Relaxed structures from a DFT study of Sb on S's site in PbS (Fm-3m)

They can include metastable forms and reference structures, such as a clean host or a free molecule. Learned potentials proposed many of the starting structures, and made any amorphous part.

A periodic cell (Pb27S26Sb, charge -1), relaxed in r2SCAN+rVV10 with forces of up to 0.22 eV/Å left:
54
Lattice="8.9129 0 -8.9129 0 8.9129 -8.9129 8.9129 8.9129 0" pbc="T T T"
Pb 8.941 8.93 -17.798
S 8.875 8.902 -14.852
Sb 11.874 11.877 -14.862
S 14.877 14.862 -14.874
Pb 8.922 2.974 -11.874
S 8.885 5.946 -11.877
Pb 2.982 8.92 -11.885
S 5.925 8.9 -11.905
Pb 8.926 8.92 -11.875
S 11.859 8.9 -11.868
S 8.876 11.882 -11.859
S 14.857 11.88 -11.881
Pb 8.927 14.854 -11.88
S 11.866 14.869 -11.87
Pb 14.85 14.85 -11.887
Pb 11.893 11.888 -11.846
S 2.972 8.899 -8.951
S 5.966 11.879 -8.956
Pb 5.959 2.975 -8.899
S 8.898 2.974 -8.938
Pb 2.989 5.937 -8.904
S 5.952 5.945 -8.944
Pb 8.933 5.936 -8.893
S 11.883 5.96 -8.947
Pb 5.954 8.92 -8.897
S 8.916 8.907 -8.918
Pb 11.903 8.925 -8.887
S 14.864 8.905 -8.942
Pb 8.941 11.889 -8.877
S 11.873 11.887 -8.869
Pb 5.949 14.849 -8.902
S 8.918 14.866 -8.911
S 5.877 2.961 -5.965
S 2.964 5.882 -5.954
S 5.956 8.885 -5.965
S 11.871 8.975 -5.952
S 8.966 11.896 -5.951
Pb 5.942 0.016 -5.935
Pb 2.982 2.968 -5.937
Pb 8.869 2.975 -5.913
Pb 0.016 5.933 -5.932
Pb 5.941 5.928 -5.942
S 8.884 5.968 -5.938
Pb 11.891 5.98 -5.936
Pb 2.989 8.884 -5.929
Pb 8.938 8.93 -5.928
Pb 5.988 11.882 -5.938
S 2.948 2.968 -3.035
Pb 5.934 2.972 -2.983
Pb 2.977 5.931 -2.972
S 5.927 5.943 -2.987
Pb 5.948 8.919 -2.969
S 8.889 8.909 -2.963
Pb 3.009 2.974 -0.039

A periodic cell (Pb27S26Sb, charge +1), relaxed in r2SCAN+rVV10 with forces of up to 0.19 eV/Å left:
54
Lattice="8.9129 0 -8.9129 0 8.9129 -8.9129 8.9129 8.9129 0" pbc="T T T"
Pb 14.765 14.758 -17.789
Pb 8.943 6.024 -14.86
S 8.914 8.904 -14.853
Sb 12.264 12.357 -14.884
Pb 5.978 8.884 -14.846
Pb 11.946 9.007 -14.848
Pb 8.924 11.883 -14.818
S 14.189 14.168 -14.843
S 8.925 5.954 -11.874
S 5.967 8.887 -11.899
Pb 8.94 8.91 -11.867
S 11.908 8.972 -11.899
S 14.937 11.831 -11.879
S 8.957 11.89 -11.902
Pb 14.799 14.791 -11.914
S 11.882 14.943 -11.876
Pb 11.874 6 -11.839
Pb 5.979 11.845 -11.819
Pb 11.951 11.946 -11.817
Pb 8.894 14.859 -11.814
S 5.915 5.888 -8.97
Pb 8.868 5.933 -8.96
S 11.861 5.988 -8.953
Pb 5.934 8.861 -8.964
Pb 14.871 11.828 -8.955
Pb 11.838 14.897 -8.963
S 8.883 2.959 -8.925
S 2.95 8.921 -8.922
S 8.887 8.902 -8.896
S 14.834 8.866 -8.907
Pb 11.893 8.995 -8.94
S 5.954 11.825 -8.942
Pb 8.963 11.892 -8.95
S 8.89 14.849 -8.897
S 11.856 11.903 -8.85
S 6.175 2.71 -5.95
Pb 11.519 6.323 -5.957
S 11.927 9.251 -5.952
S 9.154 11.882 -5.964
Pb 3.059 3.113 -5.935
Pb 5.903 5.864 -5.949
S 8.668 5.877 -5.918
S 2.751 6.204 -5.948
S 5.907 8.635 -5.947
Pb 8.979 8.957 -5.941
Pb 6.285 11.516 -5.926
S 3.031 3.031 -3.042
S 8.933 8.928 -2.991
Pb 2.997 0.072 -2.941
Pb 0.066 2.989 -2.929
S 5.945 5.898 -2.921
Pb 5.953 8.848 -2.905
Pb 2.979 2.995 -0.083
Pb 0.002 0.004 -0.001

A periodic cell (Pb27S26Sb, atomic moments summing to 0.6 μB), relaxed in r2SCAN+rVV10:
54
Lattice="8.9129 0 -8.9129 0 8.9129 -8.9129 8.9129 8.9129 0" pbc="T T T"
Pb 8.926 8.917 -17.815
Pb 14.861 14.868 -17.805
S 8.876 8.916 -14.868
Sb 11.88 11.883 -14.862
S 14.872 14.846 -14.864
Pb 8.936 5.96 -14.847
Pb 5.946 8.898 -14.84
Pb 8.911 2.977 -11.859
Pb 5.955 5.947 -11.875
S 8.901 5.94 -11.892
Pb 2.989 8.9 -11.884
S 5.935 8.913 -11.893
Pb 8.935 8.902 -11.879
S 11.874 8.917 -11.874
Pb 5.963 11.887 -11.867
S 8.917 11.882 -11.908
S 14.877 11.88 -11.864
Pb 8.936 14.869 -11.878
S 11.877 14.851 -11.87
Pb 11.886 11.882 -11.794
S 8.872 2.972 -8.956
S 2.959 8.913 -8.951
Pb 5.968 2.974 -8.919
S 5.934 5.937 -8.926
Pb 8.924 5.945 -8.903
S 11.874 5.938 -8.946
Pb 2.978 5.959 -8.892
Pb 5.947 8.902 -8.896
S 8.897 8.916 -8.929
Pb 11.89 8.901 -8.891
S 14.844 8.912 -8.927
S 5.919 11.881 -8.912
Pb 8.917 11.89 -8.916
S 11.845 11.882 -8.862
S 8.9 14.854 -8.927
S 2.966 5.852 -5.95
S 8.884 5.938 -5.953
S 5.952 8.916 -5.954
S 11.868 9.003 -5.957
S 8.966 11.884 -5.982
Pb 2.98 2.974 -5.934
S 5.876 2.969 -5.932
Pb 8.833 2.976 -5.911
Pb 5.944 5.961 -5.925
Pb 11.898 6.037 -5.931
Pb 2.988 8.821 -5.928
Pb 8.936 8.902 -5.937
Pb 6.038 11.882 -5.946
S 2.986 2.972 -3.039
S 5.938 5.935 -2.977
Pb 2.992 5.959 -2.971
Pb 5.957 8.913 -2.958
S 8.9 8.915 -2.982
Pb 3.003 2.976 -0.083

A periodic cell (Pb64S63Sb, atomic moments summing to 0.6 μB), relaxed in r2SCAN+rVV10:
128
Lattice="-11.8838 0 11.8838 0 11.8838 11.8838 -11.8838 11.8838 0" pbc="T T T"
Pb -8.952 11.79 2.935
Pb -0.1 2.947 2.995
S -3.067 2.972 2.961
S -5.967 5.936 2.962
Pb -2.983 5.941 2.963
S -8.919 8.837 2.966
Pb -5.944 8.911 2.965
S -11.896 11.878 2.963
S -5.947 2.968 5.938
Pb -2.991 2.969 5.939
S -8.923 5.937 5.919
Pb -5.955 5.944 5.93
S -2.983 5.94 5.933
S -11.894 8.911 5.932
Pb -8.92 8.911 5.941
S -5.951 8.911 5.934
Pb -2.984 8.915 5.934
S -14.866 11.882 5.934
Pb -11.883 11.878 5.941
S -8.928 11.869 5.947
S -11.903 14.854 5.939
Pb -8.95 14.875 6.026
S -8.924 2.972 8.815
Pb -5.947 2.969 8.894
S -11.896 5.943 8.906
Pb -8.922 5.94 8.902
S -5.952 5.939 8.903
Pb -2.981 5.944 8.904
S -14.865 8.91 8.905
Pb -11.893 8.91 8.909
S -8.923 8.912 8.904
Pb -5.952 8.915 8.902
S -2.982 8.914 8.903
Pb -0.011 8.914 8.905
S -17.835 11.882 8.902
Pb -14.863 11.88 8.907
S -11.893 11.885 8.905
Pb -8.921 11.883 8.911
S -5.951 11.882 8.901
Pb -2.982 11.887 8.903
S -14.866 14.854 8.904
Pb -11.897 14.855 8.918
Pb -5.951 14.853 8.905
S -11.895 17.825 8.905
Pb -8.923 17.825 8.917
S -8.922 14.852 8.993
Pb -8.891 2.949 11.785
S -11.913 2.97 11.857
S -14.863 5.943 11.873
Pb -11.878 5.925 11.891
Pb -5.96 5.947 11.869
S -8.917 5.955 11.858
S -17.837 8.91 11.876
Pb -14.861 8.909 11.876
S -11.896 8.913 11.873
Pb -8.923 8.913 11.869
S -5.952 8.913 11.877
Pb -2.981 8.914 11.873
S -20.806 11.876 11.873
Pb -17.829 11.878 11.886
S -14.864 11.885 11.876
Pb -11.89 11.88 11.88
S -8.923 11.886 11.887
Pb -5.953 11.887 11.871
S -2.983 11.882 11.877
S -17.829 14.854 11.867
Pb -14.852 14.855 11.871
S -11.901 14.856 11.868
Pb -8.918 14.852 11.886
S -5.959 14.854 11.882
S -14.864 17.825 11.875
Pb -11.898 17.829 11.871
S -8.922 17.832 11.867
Pb -5.948 17.821 11.878
S -11.895 20.799 11.874
Pb -8.922 20.785 11.867
S -14.865 8.912 14.846
Pb -11.9 8.913 14.847
Pb -5.942 8.924 14.849
S -8.926 8.986 14.844
S -17.821 11.868 14.841
Pb -14.858 11.883 14.848
S -11.881 11.888 14.846
Pb -8.918 11.901 14.85
S -5.944 11.875 14.844
Pb -2.989 11.882 14.849
Sb -20.803 14.855 14.849
Pb -17.743 14.877 14.818
S -14.779 14.852 14.847
S -8.923 14.854 14.846
Pb -5.962 14.855 14.844
S -17.835 17.83 14.847
Pb -14.852 17.826 14.846
S -11.903 17.833 14.848
Pb -8.924 17.807 14.846
S -14.865 20.795 14.846
Pb -11.902 20.785 14.847
S -11.912 5.956 14.852
Pb -8.89 6.032 14.878
Pb -11.882 14.853 14.851
Pb -11.899 5.947 17.809
S -11.892 8.914 17.817
Pb -8.92 8.924 17.827
Pb -17.848 11.896 17.804
S -14.868 11.882 17.818
Pb -11.897 11.887 17.816
S -8.925 11.876 17.824
Pb -5.947 11.878 17.823
S -17.819 14.854 17.833
Pb -14.864 14.853 17.819
S -11.888 14.854 17.809
Pb -8.925 14.856 17.807
S -20.806 17.831 17.818
Pb -17.83 17.811 17.824
S -14.864 17.825 17.815
Pb -11.892 17.821 17.822
S -17.835 20.793 17.818
Pb -14.864 20.793 17.82
S -11.893 11.882 20.786
Pb -8.92 11.883 20.78
S -14.866 14.854 20.787
Pb -11.894 14.855 20.793
S -17.838 17.824 20.79
Pb -14.863 17.821 20.791
S -20.807 20.795 20.788
Pb -17.834 20.793 20.789
Pb -11.895 11.9 23.757
Pb -14.86 14.855 23.758

A periodic cell (Pb64S63Sb, charge -1), relaxed in r2SCAN+rVV10:
128
Lattice="-11.8838 0 11.8838 0 11.8838 11.8838 -11.8838 11.8838 0" pbc="T T T"
S -3.093 2.97 2.96
Pb -0.074 2.97 2.964
S -5.948 5.945 2.959
Pb -2.988 5.934 2.962
S -8.925 8.801 2.96
Pb -5.959 8.905 2.96
Pb -8.923 11.819 2.963
S -11.913 11.867 2.962
S -5.951 2.969 5.934
Pb -2.99 2.97 5.926
S -8.926 5.946 5.937
Pb -5.957 5.938 5.928
S -2.985 5.943 5.934
S -11.899 8.911 5.935
Pb -8.925 8.905 5.926
S -5.953 8.911 5.932
Pb -2.983 8.912 5.929
S -14.869 11.88 5.934
Pb -11.887 11.892 5.925
S -8.927 11.866 5.948
S -11.913 14.854 5.948
Pb -8.923 14.854 5.995
S -8.925 2.97 8.792
Pb -5.959 2.969 8.895
S -11.898 5.943 8.904
Pb -8.923 5.935 8.897
S -5.951 5.943 8.9
Pb -2.982 5.938 8.903
S -14.866 8.912 8.903
Pb -11.892 8.912 8.905
S -8.925 8.912 8.902
Pb -5.956 8.912 8.902
S -2.983 8.912 8.903
Pb -0.008 8.913 8.905
S -17.835 11.88 8.9
Pb -14.866 11.886 8.903
S -11.898 11.881 8.905
Pb -8.924 11.889 8.911
S -5.952 11.88 8.901
Pb -2.982 11.886 8.904
S -14.867 14.854 8.902
Pb -11.888 14.854 8.913
Pb -5.958 14.854 8.909
S -11.898 17.827 8.905
Pb -8.924 17.819 8.911
S -8.925 14.854 9.013
Pb -8.921 2.971 11.811
Pb -11.884 0.009 11.885
S -11.912 2.97 11.857
S -14.865 5.943 11.871
Pb -11.884 5.931 11.885
Pb -5.959 5.932 11.882
S -8.922 5.958 11.856
S -17.834 8.911 11.87
Pb -14.864 8.911 11.878
S -11.896 8.913 11.873
Pb -8.923 8.918 11.88
S -5.951 8.912 11.87
Pb -2.98 8.912 11.877
S -20.807 11.867 11.856
Pb -17.844 11.891 11.882
S -14.864 11.88 11.871
Pb -11.891 11.885 11.878
S -8.923 11.878 11.867
Pb -5.954 11.885 11.876
S -2.982 11.881 11.871
S -17.821 14.854 11.856
Pb -14.856 14.854 11.88
S -11.9 14.854 11.869
Pb -8.922 14.853 11.894
S -5.949 14.853 11.867
Pb -2.986 14.854 11.881
S -14.864 17.827 11.871
Pb -11.89 17.823 11.878
S -8.923 17.829 11.868
Pb -5.954 17.822 11.876
S -11.896 20.796 11.873
Pb -8.922 20.789 11.88
S -11.912 5.958 14.846
Pb -8.922 6.005 14.846
S -14.867 8.912 14.845
Pb -11.889 8.919 14.847
Pb -5.959 8.919 14.844
S -8.925 9.023 14.844
S -17.821 11.866 14.842
Pb -14.858 11.889 14.845
S -11.902 11.879 14.846
Pb -8.924 11.904 14.845
S -5.949 11.877 14.843
Pb -2.988 11.889 14.846
Sb -20.807 14.855 14.845
Pb -17.773 14.854 14.845
S -14.756 14.853 14.844
Pb -11.874 14.854 14.846
S -8.925 14.854 14.844
Pb -5.974 14.853 14.844
S -17.82 17.84 14.843
Pb -14.858 17.819 14.845
S -11.901 17.83 14.846
Pb -8.924 17.804 14.845
S -14.867 20.796 14.845
Pb -11.889 20.789 14.846
Pb -11.887 5.933 17.809
S -11.899 8.913 17.819
Pb -8.925 8.919 17.81
Pb -17.846 11.892 17.806
S -14.868 11.881 17.818
Pb -11.893 11.886 17.815
S -8.926 11.878 17.82
Pb -5.957 11.886 17.812
S -17.822 14.853 17.831
Pb -14.859 14.854 17.81
S -11.901 14.854 17.82
Pb -8.925 14.854 17.795
S -20.81 17.841 17.832
Pb -17.846 17.816 17.806
S -14.867 17.827 17.818
Pb -11.893 17.822 17.815
S -17.837 20.796 17.816
Pb -14.867 20.795 17.813
S -11.898 11.881 20.787
Pb -8.923 11.889 20.781
S -14.867 14.854 20.786
Pb -11.888 14.854 20.783
S -17.835 17.826 20.786
Pb -14.865 17.822 20.788
S -20.808 20.796 20.786
Pb -17.84 20.795 20.786

A periodic cell (Pb27S26Sb, net moment 1 μB), relaxed in HSE06:
54
Lattice="8.9129 0 -8.9129 0 8.9129 -8.9129 8.9129 8.9129 0" pbc="T T T"
Pb 8.928 8.919 -17.815
Pb 14.863 14.865 -17.808
S 8.88 8.917 -14.87
Sb 11.877 11.886 -14.864
S 14.866 14.849 -14.863
Pb 8.932 5.959 -14.849
Pb 5.952 8.902 -14.839
Pb 8.909 2.973 -11.858
Pb 5.957 5.944 -11.868
S 8.903 5.942 -11.895
Pb 11.906 5.957 -11.875
Pb 2.99 8.901 -11.876
S 5.932 8.91 -11.896
Pb 8.933 8.908 -11.879
S 11.875 8.917 -11.882
Pb 14.874 8.917 -11.867
Pb 5.968 11.886 -11.861
S 8.925 11.885 -11.917
S 14.876 11.88 -11.867
Pb 8.937 14.868 -11.878
S 11.876 14.852 -11.877
Pb 11.877 11.883 -11.798
S 8.87 2.972 -8.956
Pb 5.968 2.974 -8.921
S 5.933 5.942 -8.923
Pb 8.926 5.942 -8.901
S 11.873 5.938 -8.94
Pb 2.981 5.957 -8.898
S 2.957 8.913 -8.945
Pb 5.948 8.907 -8.898
S 8.898 8.912 -8.93
Pb 11.891 8.904 -8.896
S 14.844 8.908 -8.926
S 5.909 11.882 -8.904
Pb 8.914 11.886 -8.917
S 11.837 11.881 -8.867
S 8.9 14.854 -8.928
S 2.966 5.85 -5.95
S 8.887 5.937 -5.954
S 5.946 8.915 -5.952
S 11.868 9.002 -5.958
Pb 6.029 11.882 -5.956
S 8.959 11.883 -5.987
Pb 2.981 2.972 -5.936
S 5.882 2.969 -5.923
Pb 8.839 2.978 -5.9
Pb 5.952 5.957 -5.926
Pb 11.896 6.016 -5.93
Pb 2.989 8.842 -5.928
Pb 8.934 8.902 -5.936
S 2.992 2.972 -3.038
S 5.934 5.937 -2.983
S 8.901 8.909 -2.984
Pb 3.014 2.978 -0.077

A periodic cell (Pb27S26Sb, net moment 1 μB), relaxed in DD-RSH-CAM:
54
Lattice="8.9129 0 -8.9129 0 8.9129 -8.9129 8.9129 8.9129 0" pbc="T T T"
Pb 8.926 8.917 -17.815
Pb 14.861 14.868 -17.805
S 8.876 8.916 -14.868
Sb 11.88 11.883 -14.862
S 14.872 14.846 -14.864
Pb 8.936 5.96 -14.847
Pb 5.946 8.898 -14.84
Pb 8.911 2.977 -11.859
Pb 5.955 5.947 -11.875
S 8.901 5.94 -11.892
Pb 2.989 8.9 -11.884
S 5.935 8.913 -11.893
Pb 8.935 8.902 -11.879
S 11.874 8.917 -11.874
Pb 5.963 11.887 -11.867
S 8.917 11.882 -11.908
S 14.877 11.88 -11.864
Pb 8.936 14.869 -11.878
S 11.877 14.851 -11.87
Pb 11.886 11.882 -11.794
S 8.872 2.972 -8.956
S 2.959 8.913 -8.951
Pb 5.968 2.974 -8.919
S 5.934 5.937 -8.926
Pb 8.924 5.945 -8.903
S 11.874 5.938 -8.946
Pb 2.978 5.959 -8.892
Pb 5.947 8.902 -8.896
S 8.897 8.916 -8.929
Pb 11.89 8.901 -8.891
S 14.844 8.912 -8.927
S 5.919 11.881 -8.912
Pb 8.917 11.89 -8.916
S 11.845 11.882 -8.862
S 8.9 14.854 -8.927
S 2.966 5.852 -5.95
S 8.884 5.938 -5.953
S 5.952 8.916 -5.954
S 11.868 9.003 -5.957
S 8.966 11.884 -5.982
Pb 2.98 2.974 -5.934
S 5.876 2.969 -5.932
Pb 8.833 2.976 -5.911
Pb 5.944 5.961 -5.925
Pb 11.898 6.037 -5.931
Pb 2.988 8.821 -5.928
Pb 8.936 8.902 -5.937
Pb 6.038 11.882 -5.946
S 2.986 2.972 -3.039
S 5.938 5.935 -2.977
Pb 2.992 5.959 -2.971
Pb 5.957 8.913 -2.958
S 8.9 8.915 -2.982
Pb 3.003 2.976 -0.083

A periodic cell (Pb27S26Sb, atomic moments summing to 0.7 μB), relaxed in HSE06:
54
Lattice="8.9129 0 -8.9129 0 8.9129 -8.9129 8.9129 8.9129 0" pbc="T T T"
Pb 8.929 8.919 -17.813
Pb 14.864 14.87 -17.805
S 8.879 8.916 -14.869
Sb 11.877 11.884 -14.863
S 14.867 14.848 -14.865
Pb 5.948 8.902 -14.838
Pb 8.91 2.974 -11.859
Pb 5.957 5.944 -11.87
S 8.902 5.941 -11.896
Pb 2.991 8.903 -11.881
S 5.933 8.911 -11.894
Pb 8.934 8.904 -11.88
S 11.874 8.919 -11.881
Pb 14.872 8.917 -11.869
Pb 5.962 11.887 -11.867
S 8.927 11.884 -11.92
S 14.88 11.88 -11.863
Pb 8.938 14.871 -11.877
S 11.876 14.852 -11.876
Pb 11.879 11.883 -11.799
S 8.865 2.972 -8.96
Pb 5.968 2.974 -8.919
S 5.932 5.94 -8.925
Pb 8.928 5.942 -8.901
S 11.873 5.936 -8.942
Pb 2.98 5.957 -8.893
S 2.958 8.913 -8.947
Pb 5.948 8.903 -8.896
S 8.896 8.912 -8.931
Pb 11.89 8.904 -8.891
S 14.843 8.91 -8.927
S 5.906 11.882 -8.902
Pb 8.919 11.884 -8.911
S 11.837 11.88 -8.865
S 8.898 14.853 -8.929
S 2.964 5.843 -5.951
S 8.887 5.936 -5.955
S 5.947 8.918 -5.954
S 11.867 9.01 -5.959
Pb 6.029 11.883 -5.953
S 8.96 11.882 -5.988
Pb 2.981 2.973 -5.935
S 5.878 2.97 -5.923
Pb 8.838 2.978 -5.901
Pb 0.023 5.958 -5.935
Pb 5.947 5.958 -5.924
Pb 11.898 6.025 -5.929
Pb 2.991 8.832 -5.926
Pb 8.938 8.903 -5.937
S 2.993 2.972 -3.041
S 5.934 5.937 -2.981
Pb 2.993 5.958 -2.968
S 8.9 8.911 -2.984
Pb 3.012 2.977 -0.077

A periodic cell (Pb27S26Sb, charge -1), relaxed in HSE06:
54
Lattice="8.9129 0 -8.9129 0 8.9129 -8.9129 8.9129 8.9129 0" pbc="T T T"
Pb 8.943 8.931 -17.798
S 8.877 8.909 -14.855
Sb 11.875 11.888 -14.867
S 14.87 14.855 -14.877
Pb 5.944 8.923 -14.845
Pb 8.926 2.974 -11.871
S 8.888 5.948 -11.876
S 5.923 8.901 -11.905
Pb 8.934 8.925 -11.875
S 11.862 8.901 -11.872
Pb 14.861 8.921 -11.879
S 8.875 11.884 -11.869
S 14.85 11.878 -11.891
Pb 8.93 14.85 -11.881
Pb 14.857 14.849 -11.886
S 11.863 14.863 -11.872
Pb 11.893 11.884 -11.841
S 5.959 11.881 -8.952
Pb 5.958 2.972 -8.903
S 8.896 2.973 -8.93
Pb 2.983 5.934 -8.892
S 5.95 5.945 -8.938
Pb 8.939 5.934 -8.891
S 11.889 5.956 -8.949
S 2.974 8.903 -8.949
Pb 5.954 8.923 -8.894
S 8.909 8.904 -8.917
Pb 11.899 8.928 -8.888
S 14.862 8.903 -8.943
Pb 8.947 11.889 -8.883
S 11.872 11.885 -8.876
Pb 5.95 14.849 -8.899
S 8.909 14.866 -8.917
S 5.886 2.961 -5.963
S 2.966 5.878 -5.953
S 5.952 8.894 -5.966
S 11.868 8.974 -5.957
S 8.952 11.89 -5.958
Pb 2.977 2.972 -5.937
Pb 8.876 2.977 -5.909
Pb 0.022 5.933 -5.933
Pb 5.938 5.934 -5.937
S 8.883 5.962 -5.939
Pb 11.893 5.989 -5.935
Pb 2.99 8.865 -5.925
Pb 8.941 8.928 -5.928
Pb 5.987 11.886 -5.934
Pb 2.982 0.01 -2.973
S 2.953 2.97 -3.027
Pb 5.941 2.971 -2.975
Pb 2.978 5.934 -2.978
S 5.926 5.942 -2.99
S 8.884 8.904 -2.967
Pb 3.006 2.975 -0.04

A periodic cell (Pb27S26Sb, charge +1), relaxed in HSE06:
54
Lattice="8.9129 0 -8.9129 0 8.9129 -8.9129 8.9129 8.9129 0" pbc="T T T"
Pb 14.755 14.761 -17.811
Pb 8.973 6.04 -14.861
S 8.896 8.892 -14.859
Sb 12.27 12.361 -14.878
Pb 5.996 8.903 -14.839
Pb 11.944 8.97 -14.842
Pb 8.896 11.883 -14.812
S 14.149 14.118 -14.85
S 8.934 5.958 -11.863
S 5.962 8.891 -11.897
Pb 8.943 8.918 -11.857
S 11.91 8.979 -11.897
S 14.921 11.835 -11.887
S 8.966 11.899 -11.899
Pb 14.789 14.789 -11.891
S 11.883 14.936 -11.879
Pb 8.974 2.986 -11.832
Pb 11.865 6 -11.837
Pb 5.981 11.845 -11.813
Pb 11.946 11.939 -11.816
Pb 8.881 14.863 -11.813
S 5.93 5.896 -8.985
Pb 8.864 5.941 -8.968
S 11.87 5.978 -8.954
Pb 5.951 8.862 -8.968
Pb 14.897 11.827 -8.967
Pb 8.973 11.892 -8.954
Pb 11.834 14.907 -8.961
S 8.891 2.965 -8.923
S 2.953 8.929 -8.93
S 8.89 8.903 -8.901
S 14.833 8.881 -8.917
Pb 11.903 8.993 -8.936
S 5.938 11.832 -8.934
S 11.859 11.901 -8.86
S 8.906 14.852 -8.907
S 6.167 2.699 -5.96
Pb 11.503 6.325 -5.959
S 5.889 8.63 -5.952
S 11.914 9.245 -5.956
S 9.139 11.866 -5.966
Pb 3.035 3.092 -5.932
Pb 5.914 5.884 -5.949
S 8.664 5.859 -5.917
S 2.75 6.204 -5.945
Pb 9.016 8.977 -5.934
Pb 6.283 11.506 -5.908
S 3.029 3.034 -3.042
S 8.932 8.93 -2.994
Pb 2.996 0.071 -2.935
S 5.95 5.906 -2.917
Pb 5.962 8.851 -2.893
Pb 2.991 3.003 -0.087
Pb 0.014 0.015 -0.003

A periodic cell (Pb27S26Sb, atomic moments summing to 0.7 μB), relaxed in DD-RSH-CAM:
54
Lattice="8.9129 0 -8.9129 0 8.9129 -8.9129 8.9129 8.9129 0" pbc="T T T"
Pb 14.861 14.867 -17.807
S 8.878 8.917 -14.87
Sb 11.88 11.885 -14.861
S 14.868 14.847 -14.864
Pb 5.941 8.906 -14.836
Pb 8.916 2.974 -11.868
Pb 5.959 5.945 -11.869
S 8.901 5.938 -11.895
Pb 2.993 8.907 -11.889
S 5.933 8.912 -11.895
Pb 8.934 8.904 -11.877
S 11.874 8.921 -11.882
Pb 5.959 11.888 -11.87
S 8.927 11.886 -11.919
S 14.881 11.881 -11.862
Pb 8.936 14.869 -11.879
S 11.877 14.851 -11.874
Pb 11.889 11.888 -11.808
S 8.864 2.972 -8.962
Pb 5.96 2.974 -8.914
S 5.933 5.937 -8.925
Pb 8.928 5.945 -8.9
S 11.874 5.934 -8.939
Pb 2.982 5.951 -8.891
Pb 0.013 8.916 -8.902
S 2.957 8.914 -8.948
Pb 5.95 8.903 -8.896
S 8.898 8.913 -8.929
Pb 11.89 8.903 -8.891
S 14.845 8.911 -8.929
S 5.907 11.884 -8.903
Pb 8.92 11.883 -8.909
S 11.836 11.877 -8.861
S 8.898 14.853 -8.93
S 2.965 5.843 -5.951
S 8.889 5.934 -5.953
S 5.945 8.921 -5.953
S 11.866 9.01 -5.961
S 8.966 11.88 -5.989
Pb 2.98 2.972 -5.937
S 5.874 2.969 -5.923
Pb 8.853 2.979 -5.908
Pb 0.025 5.952 -5.934
Pb 5.945 5.957 -5.924
Pb 11.905 6.022 -5.923
Pb 2.989 8.84 -5.927
Pb 8.938 8.903 -5.938
Pb 6.019 11.887 -5.944
S 2.993 2.971 -3.045
S 5.935 5.936 -2.981
Pb 2.993 5.957 -2.97
Pb 5.957 8.915 -2.958
S 8.898 8.912 -2.982
Pb 3.005 2.978 -0.063

A periodic cell (Pb27S26Sb, charge -1), relaxed in DD-RSH-CAM:
54
Lattice="8.9129 0 -8.9129 0 8.9129 -8.9129 8.9129 8.9129 0" pbc="T T T"
Pb 8.939 8.927 -17.802
S 8.876 8.91 -14.855
Sb 11.878 11.889 -14.864
S 14.868 14.855 -14.877
S 8.887 5.948 -11.875
S 5.923 8.901 -11.905
Pb 8.933 8.925 -11.871
S 11.861 8.903 -11.873
Pb 14.857 8.919 -11.883
S 8.877 11.883 -11.869
S 14.849 11.877 -11.892
Pb 8.928 14.847 -11.884
Pb 14.857 14.849 -11.885
S 11.863 14.863 -11.873
Pb 11.895 11.887 -11.84
S 5.958 11.88 -8.951
Pb 5.956 2.973 -8.902
S 8.897 2.971 -8.93
Pb 2.986 5.932 -8.894
S 5.951 5.945 -8.939
Pb 8.939 5.934 -8.89
S 11.889 5.955 -8.946
S 2.974 8.904 -8.95
Pb 5.957 8.923 -8.895
S 8.91 8.905 -8.916
Pb 11.901 8.927 -8.888
S 14.862 8.901 -8.946
Pb 8.947 11.89 -8.882
S 11.872 11.884 -8.876
Pb 5.947 14.846 -8.9
S 8.909 14.867 -8.918
S 5.886 2.961 -5.963
S 2.964 5.882 -5.955
S 5.951 8.896 -5.967
S 11.868 8.971 -5.957
S 8.953 11.889 -5.957
Pb 5.941 0.01 -5.93
Pb 2.977 2.973 -5.937
Pb 8.881 2.98 -5.91
Pb 0.021 5.931 -5.93
Pb 5.937 5.933 -5.939
S 8.885 5.96 -5.94
Pb 11.897 5.988 -5.931
Pb 2.991 8.873 -5.924
Pb 8.941 8.928 -5.928
Pb 5.99 11.888 -5.933
Pb 2.986 0.01 -2.975
Pb 0.013 2.975 -2.961
S 2.952 2.97 -3.027
Pb 5.94 2.971 -2.976
Pb 2.978 5.934 -2.979
S 5.925 5.943 -2.991
S 8.882 8.903 -2.966
Pb 3.005 2.978 -0.033

A periodic cell (Pb27S26Sb, charge +1), relaxed in DD-RSH-CAM with forces of up to 0.17 eV/Å left:
54
Lattice="8.9129 0 -8.9129 0 8.9129 -8.9129 8.9129 8.9129 0" pbc="T T T"
Pb 14.769 14.764 -17.814
Pb 8.957 6.036 -14.863
S 8.902 8.892 -14.858
Sb 12.277 12.356 -14.878
Pb 5.99 8.895 -14.839
Pb 11.936 8.977 -14.84
Pb 8.91 11.884 -14.814
S 14.149 14.12 -14.849
S 8.938 5.959 -11.868
S 5.965 8.893 -11.899
Pb 8.94 8.915 -11.854
S 11.907 8.969 -11.897
S 14.932 11.835 -11.886
S 8.958 11.895 -11.902
Pb 14.793 14.789 -11.897
S 11.888 14.945 -11.876
Pb 11.867 5.995 -11.845
Pb 5.981 11.842 -11.812
Pb 11.949 11.942 -11.809
Pb 8.886 14.865 -11.811
S 5.922 5.895 -8.979
Pb 8.861 5.939 -8.973
S 11.871 5.986 -8.96
Pb 5.943 8.866 -8.967
Pb 14.889 11.825 -8.957
Pb 8.976 11.893 -8.952
Pb 11.828 14.905 -8.958
S 8.883 2.96 -8.927
S 2.949 8.918 -8.926
S 8.889 8.905 -8.901
S 14.834 8.873 -8.912
Pb 11.905 9.009 -8.934
S 5.949 11.83 -8.939
S 11.854 11.905 -8.853
S 8.905 14.854 -8.9
S 6.166 2.7 -5.953
Pb 5.899 5.867 -5.959
Pb 11.495 6.332 -5.968
S 5.894 8.62 -5.952
S 11.923 9.258 -5.951
S 9.145 11.867 -5.966
Pb 3.043 3.107 -5.931
S 8.651 5.866 -5.916
S 2.742 6.201 -5.949
Pb 9.014 8.97 -5.935
Pb 6.28 11.495 -5.916
S 3.032 3.035 -3.045
S 8.937 8.934 -2.995
Pb 3.003 0.077 -2.937
Pb 0.071 2.992 -2.922
S 5.95 5.902 -2.913
Pb 5.959 8.85 -2.898
Pb 2.997 3.001 -0.076
Pb 0.012 0.011 0
